Simulation summary

| Formula | Symmetry | System | Theory | Remark | Result | experiment |
|---|---|---|---|---|---|---|
| Sr2CuFeO6 | Fm-3m | - | r²SCAN+rVV10 | - | density 5.89 g/cm³; cohesive energy 4.99 eV/atom; states at Fermi level 0.381 per eV per atom | - |
| BaCaAuBi | P4/nmm, no. 129 | - | the learned potential PET-MAD, at its own relaxed structure and not DFT's | - | volume by a learned potential 31.69 Å³ per atom; formation energy by a learned potential -0.982 eV per atom; energy above rivals by a learned potential 43 meV per atom | - |
| magnesium fluoride | Im-3m, no. 229 | - | DFT (PBE) | - | volume 32.5 Å³ per atom | MgF2 (P42/mnm): volume 10.73 Å³/atom (diffraction) |
| YPtGe | Imm2, no. 44 | species: Ge | r2SCAN meta-GGA | - | energy given off on taking up solid Ge 0.04 eV per Ge atom; mass that the first step takes up as Ge 20.4 % | - |
| RbIn5S8 | C2/m, no. 12 | - | r²SCAN+rVV10 | - | density 4.60 g/cm³; energy above competing phases -4 meV/atom; cohesive energy 3.67 eV/atom | - |
| MgV6Sn6 | P6/mmm, no. 191 | - | r2SCAN meta-GGA | - | density 7.25 g/cm³; cohesive energy 3.87 eV/atom; states at Fermi level 0.39 per eV per atom | - |
| SrAlO(BO3) | P212121, no. 19 | compare: mixture | DFT (PBE) | - | band gap in PBE 4.20 eV | - |
| Ba2CaF6 | Fm-3m | - | HSE06 hybrid DFT | - | calculated band gap 8.02 eV | - |
| HfIrAs | Pnma, no. 62 | - | r2SCAN meta-GGA | - | density 15.11 g/cm³; energy above competing phases 131 meV/atom; cohesive energy 6.32 eV/atom; states at Fermi level 0.13 per eV per atom | - |
| B27 titanium monosilicide | - | - | the RPA on formation and cohesion (on PBEsol's orbitals) | from hcp Ti | formation energy by the RPA -0.71 eV per atom | formation enthalpy -39.2 kcal/mol (orthorhombic) |
| silica | I-43m, no. 217 | - | r2SCAN meta-GGA | - | density 1.77 g/cm³; energy above competing phases 16 meV/atom; cohesive energy 6.46 eV/atom | SiO2 (hexagonal quartz-like): density 2.65 g/cm³; SiO2 (α-quartz, P3121): cohesive energy 1857 kJ/mol (298 K, atomisation enthalpy at 25 °C) |
| K5Ni2Sn7As6 | P3m1, no. 156 | - | r2SCAN meta-GGA | - | formation energy -0.40 eV per atom | - |
| Na2AuAs | Cmcm, no. 63 | - | r2SCAN meta-GGA | - | density 5.88 g/cm³; energy above competing phases -91 meV/atom; cohesive energy 2.70 eV/atom | - |
| magnesium bromide chloride | P21/c, no. 14 | - | DD-RSH-CAM with spin-orbit coupling | - | calculated excess of the least direct gap over the band gap by DD-RSH-CAM 0.00 eV | - |
| pyrochlore gadolinium titanate | - | - | HSE06 hybrid DFT | - | largest atomic moment 6.83 μB; magnetisation 0.00 T; lead of parallel spins over the best other order -2 meV per magnetic atom | ordered moment 6.7 μB (for Gd, give or take 0.1, the largest, on the ordered three quarters of sites, at 0.03 K, by neutron diffraction, on a powder) |
| Cs2TlGaCl6 | Fm-3m, no. 225 | - | r²SCAN+rVV10 | - | density 4.08 g/cm³; energy above competing phases 31 meV/atom; cohesive energy 3.27 eV/atom | - |
| Ag2TeSe | P212121, no. 19 | - | DFT (PBE) | - | density 6.84 g/cm³; cohesive energy 2.57 eV/atom | - |
| KMoF4 | Immm, no. 71 | - | r2SCAN meta-GGA | - | density 3.58 g/cm³; energy above competing phases -35 meV/atom; cohesive energy 4.48 eV/atom | - |
| NaAuO2 | Cmcm | - | r²SCAN+rVV10 | - | density 7.38 g/cm³; energy above competing phases 63 meV/atom; cohesive energy 3.52 eV/atom | - |
| Eu2MgSiO6 | Fm-3m | - | DFT (PBE) | - | formation energy -2.77 eV per atom | - |
| KBeAlF6 | F-43m, no. 216 | - | DFT (PBE) | - | formation energy -3.10 eV per atom | - |
| cubic perovskite SrPdH3 | - | - | r2SCAN meta-GGA | - | density 5.85 g/cm³; energy above competing phases -64 meV/atom; cohesive energy 3.16 eV/atom; states at Fermi level 0.13 per eV per atom | - |
| Rb3(OH)3·2H2O | Pm, no. 6 | - | r²SCAN+rVV10 | - | density 3.13 g/cm³; cohesive energy 3.55 eV/atom | - |
| Cs2NiP2 | Cmcm, no. 63 | - | r²SCAN+rVV10 | - | formation energy -0.61 eV per atom | - |
| Zr6CoHgSe | P-6, no. 174 | - | r2SCAN meta-GGA | - | density 8.08 g/cm³; energy above competing phases 21 meV/atom; cohesive energy 5.15 eV/atom; states at Fermi level 1.10 per eV per atom | - |
| CoAsP2 | Imm2, no. 44 | - | r²SCAN+rVV10 | - | calculated band gap 0.00 eV | - |
| RbCaBi | Pnma | - | r2SCAN meta-GGA | - | formation energy -0.86 eV per atom | - |
| pyr-iron(III) fluoride | - | - | DFT (PBE) | - | largest atomic moment 3.85 μB; magnetisation 0.00 T; lead of parallel spins over the best other order -168 meV per magnetic atom | ordered moment 3.32 μB (pyrochlore, for Fe, neutron diffraction); FeF3 (R-3c): saturation magnetisation 0.004 T (300 K, weak ferromagnetic moment) |
| AlMo(BO3)2 | R-3, no. 148 | - | r²SCAN+U | - | formation energy -2.72 eV per atom | - |
| Bi4NiCoO8 | P4/n, no. 85 | - | r²SCAN+U | - | formation energy -1.29 eV per atom | - |
| NaMn2FeO6 | Pmmn, no. 59 | - | r2SCAN meta-GGA | - | calculated band gap 0.29 eV | - |
| Pt2Al3 | P-3m1, no. 164 | - | DFT (PBE) | - | density 9.60 g/cm³; energy above competing phases -41 meV/atom; cohesive energy 5.26 eV/atom; states at Fermi level 0.18 per eV per atom | Pt2Al3 (phase not stated): density 9.862 g/cm³ (phase stable below 1794 K, X-ray) |